trigonal Mo3SnS7Te in P3m1 by HISS+SOC => calculated band gap 0.0 eV
Cu2O in Pn-3m, +2.25% uniaxial strain along [111] by GGA-PBEsol => mean atomic volume 13 Å3/atom; vs measured: unstrained Cu2O (Pn-3m): volume = 12.97 Å³/atom (diffraction)
tetragonal BaPd2P2 in P4/mmm, lattice fixed to that of CaPd2P2 by HSE03+SOC => calculated band gap 0.0 eV
Li3YSc2S3Te3 in P31m, -0.8% biaxial strain in the (10-10) plane by HSE => mean atomic volume 24 Å3/atom
monoclinic Cu2Al2S3Te in C2, biaxially strained by +2.25% in the (100) plane, cell otherwise fixed by r²SCAN => ⟨dNN⟩ 2.352 angstrom, shortest S–neighbor distance in the first coordination shell 2.302 angstrom, distance from S to its farthest first-shell neighbor 2.404 angstrom
Cu2Bi2O2SSe in P4mm, +2.4% uniaxial strain along [001] by r2SCAN+D4 => mean atomic volume 17 Å3/atom
Pt3S5O in R3 by LDA (remark: doubtful: it includes the strain energy of another functional's geometry) => mixing energy relative to PtO2 and PtS2 in the P-3m1 structure 31.32 meV atom⁻¹
Cd2HgSnS4 in Pmm2 by PET-OMat-S (machine-learned potential) => lowest zone-centre optic mode frequency (negative when imaginary) 22.79 cm⁻¹
orthorhombic K2PdS2 in Cmc21 by HSEsol => effective mass of electrons 0.70 mₑ
monoclinic Ta2Nb2Pt in Cm, +1.2% [010] uniaxial strain by r²SCAN (remark: without LO-TO splitting) => highest phonon wavenumber at q = 0 (without LO–TO splitting) 238 cm⁻¹
CrB-type vanadium monoboride in Cmcm by PET-OMAD-S (machine-learned potential) => mean atomic volume 9 Å3/atom; vs measured: volume = 9.43 Å³/atom (diffraction)
tetragonal KRbMg2Bi2 in P4mm by GGA-PBEsol => K0 21 GPa
Cu3AsTe2Se2 in C2, +2% uniaxial strain along [001] by SevenNet-l3i5 (machine-learned potential) => mean atomic volume 25 Å3/atom
tetragonal CoPt8 in I4/mmm by EAM (force field) => G_Hill 73.62 GPa, VRH Young's modulus 203.5 GPa, elastic modulus C11 394.3 GPa, elastic modulus C12 213.9 GPa, elastic modulus C13 253.5 GPa, elastic modulus C33 360.6 GPa
tetragonal CdHgZn2Te4 in P-42m by SG4 => hole effective mass (harmonic mean over directions) 0.106 mₑ
rhombohedral BaIrNiAu in R3m, lattice fixed to that of BaIrNiCu by r²SCAN => D(E) averaged from about 0.2 eV below to about 0.2 eV above EF 0.577 states/eV per atom, mean Fermi speed 3.399 10⁵ m/s, Drude plasma energy ħω_p averaged over directions 3.173 eV, intraband plasma energy for polarisation parallel to the basal plane 3.593 eV, Drude plasma energy ħω_p along the c axis 2.094 eV, mean ρ0 × λ over crystal directions 23.11 10⁻¹⁶ Ω m²